When CaCoGeO4 (space group Pnma) is calculated with r2SCAN+U, the bulk modulus B0 is 111 GPa.
When Al2GeTe (space group I-42d, tetragonal) is calculated with the study of doping limits (r2SCAN+rVV10, against HSE06's band edges), the EC − EF at the n-type doping limit is 0.26 eV and the VBM-referenced Fermi energy at the hole-doping limit is 0.22 eV.
We ran r²SCAN on a (100)-oriented surface of ScRhGe (space group Pnma, orthorhombic) and found that its E_surf is 1.82 J/m^2.
When a (12-1)-oriented surface of Ga15Sn8NbO32 (space group P1, triclinic) is calculated with r²SCAN (remark: perhaps lowered by a distortion), the E_surf is 0.70 J/m^2.
We ran r²SCAN on neon at an interstitial site in Sc3Ge4 (space group Cmcm, orthorhombic) and found that its binding energy of a single interstitial Ne atom is -3.40 eV, its ΔV on adding one Ne atom is 17.3 Å3 and its net cell magnetic moment change ΔM for one added Ne atom is 0.00 μB.
We ran derived from HSE06, and from the study of a defect (r2SCAN, against HSE06's band edges) on a magnesium dopant on a scandium site in scheelite scandium vanadate and found that its distance from the dopant's acceptor transition level to the nearer of the VBM and CBM is 0.92 eV.
We ran r²SCAN on rock-salt LuS (space group Fm-3m) and found that its average volume per atom is 19.3 Å³ per atom. Experiment gives it a volume of 19.12 Å³/atom (diffraction).
When C2H6P2S6 (space group P21/c, monoclinic) is calculated with r2SCAN+rVV10, the ΔEf is -0.20 eV/atom.
We ran r²SCAN on a (151)-oriented surface of ordered V5Ge1.5Si1.5 (space group Fmm2, orthorhombic) and found that its E_surf is 2.21 J/m^2.
When Hg2CdS3 (space group Cc, monoclinic) is calculated with r2SCAN+rVV10, the computed band gap is 0.33 eV.
We ran the study of adsorption in HSE06 (starting from r2SCAN's structures) on a (110)-oriented surface of LiRh2Bi (space group Fm-3m, cubic) and found that its ΔE_H* (HSE06) is -0.99 eV, its CO adsorption energy (HSE06) is -2.336 eV and its difference in adsorption energy (H minus CO) at the HSE06 level is 1.35 eV.
When Y6N (space group R-3, rhombohedral) is calculated with r²SCAN, the crystal density is 4.58 g/cm³, the cohesive energy is 4.74 eV/atom and the N(EF) is 0.256 per eV per atom.
When GaNbO4 (space group C2/m) is calculated with DD-RSH-CAM with spin-orbit coupling, the computed DD-RSH-CAM direct–fundamental gap difference Eg,dir − Eg is 0.27 eV.
When SrZnO2 (space group Pnma) is calculated with a hybrid's calculation of manganese's light (HSE06 ΔSCF on r2SCAN+U's structure, scaled to measurement), the luminescence energy of divalent manganese is 2.144 eV.
We ran r²SCAN on a (20-21)-oriented surface of ScMoSi (space group P-62m, hexagonal) and found that its E_surf is 1.96 J/m^2.
We ran r2SCAN+U on Y24Cu7TiO48 (space group P1, triclinic) (remark: the magnetic order is undecided) and found that its total magnetic moment per atom is 0.01 μB per atom.
We ran the study of adsorption in BEEF-vdW (on RPBE's structures) on a (10-11)-oriented surface of BaAgZn (space group P-6m2, hexagonal) and found that its Bayesian error estimate σ for the adsorption energy of hydrogen (BEEF-vdW) is 0.09 eV, its BEEF-vdW uncertainty in the adsorption energy of CO is 0.18 eV and its BEEF-vdW error estimate for the adsorption energy of H relative to that of CO is 0.10 eV.
When Ta6Nb3Mo (space group P21/m, monoclinic) is calculated with r²SCAN, the bulk modulus B0 is 199 GPa.
We ran r2SCAN+rVV10 on La2Te (space group R-3m, rhombohedral) and found that its crystal density is 5.90 g/cm³, its energy relative to the most stable decomposition products is 179 meV atom⁻¹, its cohesive energy is 4.71 eV/atom and its N(EF) is 0.57 per eV per atom.
When a (001)-oriented surface of Sn16O31Se (space group Fmm2, orthorhombic) is calculated with r²SCAN, the E_surf is 1.07 J/m^2.
We ran r²SCAN on NdMn3V4O12 (space group Im-3, cubic) and found that its ΔEf is -2.63 eV/atom.
We ran r2SCAN+rVV10 on Y6GaSe3S2 (space group C2/m) and found that its total magnetic moment per atom is 0.00 μB per atom.
When InGe7F32 (space group I-43m) is calculated with HSE, the computed band gap is 0.00 eV.
We ran r²SCAN on Sr7Au5 (space group C2/m, monoclinic) and found that its average vacancy-set energy is 0.81 eV.
When Ba3BiCr4(PO4)8 (space group P1, triclinic) is calculated with r2SCAN+U, the average volume per atom is 13.2 Å³ per atom.
When A15 Mo3Sn (space group Pm-3n) is calculated with r²SCAN, the shear modulus of elasticity is 112 GPa and the modulus of elasticity is 288 GPa.
We ran the study of a defect (r2SCAN, against HSE06's band edges) on a copper dopant on a zinc site in Mg2ZnS3 (space group Cc, monoclinic) and found that its ΔHf of the defect at EF = E_VBM + Eg/2 in its most favorable growth limit is 0.45 eV.
We ran r2SCAN+rVV10 on CaCr2F12 (space group R-3) (remark: the magnetic order is undecided) and found that its total magnetic moment per atom is 0.13 μB per atom.
When LaCrAsO (space group P4/nmm, tetragonal) is calculated with r²SCAN, the ΔEf is -2.03 eV/atom.
When nickel monophosphide (space group Pbca, orthorhombic) is calculated with r²SCAN, the ΔEf is -0.47 eV/atom.
We ran r²SCAN on a (11-3)-oriented surface of Nd2NiCoO6 (space group P21/c, monoclinic) (remark: 4f levels left out) and found that its semi-local DFT electron affinity (EA) is 5.22 eV and its depth of the valence band maximum below the vacuum level in semilocal DFT is 5.64 eV.
When a (0001)-oriented surface of Pd7Ag2 (space group P-31m, trigonal) is calculated with RPBE, the RPBE ΔE_ads(*H) is -0.53 eV.